How well do first-principles methods describe C6H7NO6S2 (P-1)?

Volume. Calculations give 10.32 Å³/atom with r2SCAN+rVV10. Experiment gives 10.71 Å³/atom (120 K, diffraction).